LaYScAlO6 (R3)
functional: DFT-PBEsol
heat of formation: -3.4 eV atom⁻¹

CaZnO$_2$(10$\bar{1}$0) surface (P3$_1$21), 11.0 Å film
functional: EV93
E$_{vac}$ − E$_{VBM}$: 4.3 eV

ZnInPS(11$\bar{2}$0) surface (R3m), 12.0 Å film
functional: DFT-PBEsol
electron affinity: 4.0 eV

LiTaCoAl(110) surface (F$\bar{4}$3m), 12.5 Å film
functional: PET-OMat-S (machine-learned potential)
specific surface energy: 2.0 J/m2

Rh$_3$Ga, slab model of the (111) surface, about 13 Å thick, with In for the outermost Ga
functional: DFT-PBEsol
work function: 4.8 eV

BaNi2As2O8 (R-3)
functional: RS-DDH
theoretical largest E$_g$ near the Fermi energy: 5.291 eV
theoretical energy gap between occupied and unoccupied states: 5.291 eV
highest spin moment of any atom: 1.751 μ_B
measured: ordered moment 2 μB (for Ni, 4.2 K, neutron diffraction)

MgHg$_4$Zn$_3$S$_8$ (P3m1), neutral Zn-on-Hg antisite defect (site 2 of 4), 48-atom cell, from the pure elements
functional: DFT-PBEsol
defect formation enthalpy ΔH$_f$: -1.4 eV

LaMn$_3$Ge$_2$(10$\bar{1}$0) surface (P6$_3$/mmc), 3.5 Å film
functional: PET-OMat-S (machine-learned potential)
specific surface energy: 1.5 J/m2

cesium hexachlorocerate(IV) (Fm$\bar{3}$m), (111) face, 18.3 Å film
functional: HISS
theoretical band gap: 4.0 eV

Ni$_2$AuCuN (P4/mmm)
functional: SevenNet-0 (machine-learned potential)
atomic volume: 12 Å³/atom

Pb3S2Se (Immm), (100) surface, 8.4 Å film
functional: DFT-HSE06
E$_{vac}$ − E$_{VBM}$: 5.0 eV

TaW5 (C2/m), (100) surface, 14.3 Å film
functional: BEEF-vdW
remark: doubtful
density of states N(E) averaged over approximately E$_F$ ± 0.2 eV: 0.672 states/eV per atom

LaScGa$_2$ (P4/mmm), Li substitutional on Ga, 25% Li
functional: DFT-PBEsol
density of states N(E) averaged over approximately E$_F$ ± 0.4 eV: 0.683 states/eV per atom

Ba$_2$GaSn$_6$ (Fm$\bar{3}$m)
functional: DFT-PBEsol
lowest zone-centre optic mode frequency (negative when imaginary): 55.35 cm-1

titanium disulfide (I4$_1$/amd), In substitutional on Ti, 1 in 8
functional: DFT-HSE06
theoretical largest E$_g$ near the Fermi energy: 0.388 eV
theoretical energy gap between occupied and unoccupied states: 0.000 eV
measured: undoped TiS2 (P-3m1): band gap 0.2 eV (approximate, degenerate semiconductor)

Nb8Fe (Fmmm), (001) surface, 13.6 Å film
functional: DFT-PBEsol
density of states N(E) averaged over approximately E$_F$ ± 0.2 eV: 1.111 states/eV per atom

ordered Ge$_{0.6}$Si$_{0.4}$ (Imm2)
functional: DFT-r2SCAN
theoretical largest E$_g$ near the Fermi energy: 0.585 eV
theoretical energy gap between occupied and unoccupied states: 0.585 eV
measured: Ge0.6Si0.4 (alloy, amorphous): optical gap 1.41 eV (film, hydrogenated alloy)

Zr$_2$In$_9$ (P$\bar{3}$m1), Ta substitutional on Zr, 1 in 6
functional: DFT-r2SCAN
substitution energy: 2.2 eV

K$_2$PtSb$_2$ (Cmcm)
functional: PET-MAD-S 1.6 (machine-learned potential)
polycrystalline shear modulus in the Voigt-Reuss-Hill approximation: 8.96 GPa
Hill Young's modulus E$_H$: 23.13 GPa
Poisson's ratio (Voigt–Reuss–Hill average): 0.291
isotropic aggregate V$_P$: 2.408 km/s
transverse wave speed c$_T$ in a polycrystalline solid: 1.308 km/s
elastic-constant Debye temperature T$_D$: 135.8 K

Mg$_2$NF (Fd$\bar{3}$m)
functional: DFT-PBEsol
50th-percentile optical transition energy: 7.296 eV

Pt$_2$Al$_3$ (P$\bar{3}$m1), vanadium substitutional on Pt, 1 in 18
functional: DFT (LDA)
remark: doubtful: it includes the strain energy of another functional's geometry
substitution energy: 4.0 eV

Sn$_3$Te (P4/mmm), Pb substitutional on Sn (next to 4 Sn and 2 Te), 1 in 24
functional: DFT-r2SCAN
unit-cell parameter a: 4.397 Å
cell length c: 6.242 Å
mean dopant-site bond length (CN = 6): 3.177 Å
relative variation of the volume per atom: 0.574 %

strontium orthostannate (Cmce), P substitutional on Sn, 25% P
functional: r2SCAN+D3(BJ)-ATM
theoretical largest E$_g$ near the Fermi energy: 3.046 eV
theoretical energy gap between occupied and unoccupied states: 0.000 eV
measured: undoped Sr2SnO4 (Cmce): optical gap 4.6 eV (roughly, at an unstated temperature, by optical absorption)

Cs$_2$SeS$_2$ (Cmc2$_1$), neutral Cs self-interstitial, 40-atom cell, from the pure elements
functional: r2SCAN+rVV10
remark: doubtful
defect formation enthalpy ΔH$_f$: 0.8 eV

Ir$_8$AgPtCu$_2$ (Imm2)
functional: DFT-PBEsol
isotropic aggregate V$_P$: 4.758 km/s
transverse wave speed c$_T$ in a polycrystalline solid: 2.290 km/s
elastic-constant Debye temperature T$_D$: 318.1 K

MoCr (Pm-3m), (110) surface, 6.3 Å film
functional: DFT-HSE06
remark: doubtful
work function: 4.8 eV

Cr3Mn3O8 (C2/m), W substituting for Cr (site 1 of 2), 1 in 6
functional: DFT-r2SCAN
remark: not the ground state; doubtful: the moment doesn't fit the electron count, so bands are partly filled on this k-mesh
theoretical largest E$_g$ near the Fermi energy: 0.743 eV
theoretical energy gap between occupied and unoccupied states: 0.000 eV

monoclinic yttrium oxide(001) surface (C2/m), 22.5 Å film
functional: DFT-HSE06
theoretical band gap: 1.9 eV
measured: bulk Y2O3 (cubic, Ia-3): band gap 5.6 eV

MnIr$_3$Al$_2$ (P4/mmm), Sn substitutional on Al, 1 in 8
functional: DFT-PBEsol
substitution energy: 2.4 eV

PdNiF$_6$ (R$\bar{3}$), Pt substitutional on Ni, 1 in 4
functional: r2SCAN+rVV10
substitution energy: 3.1 eV

Ba4Sr4CuAg3Sb4 (P-43m)
functional: DFT-HSE06
strong-absorption onset (α = 10 μm⁻¹): 0.888 eV
optical reflectivity at a wavelength of 589 nm: 35.17 %
n(589 nm): 2.830
k at 589 nm: 1.671
n(193 nm): 0.790
k at 193 nm: 1.695

Fe$_2$PtPdNi$_2$(101) surface (P4/mmm), 5.1 Å film
functional: DFT-PBEsol
density of states N(E) averaged over approximately E$_F$ ± 0.2 eV: 1.176 states/eV per atom
spin polarization near the Fermi level: -59.22 %
highest spin moment of any atom: 2.936 μ_B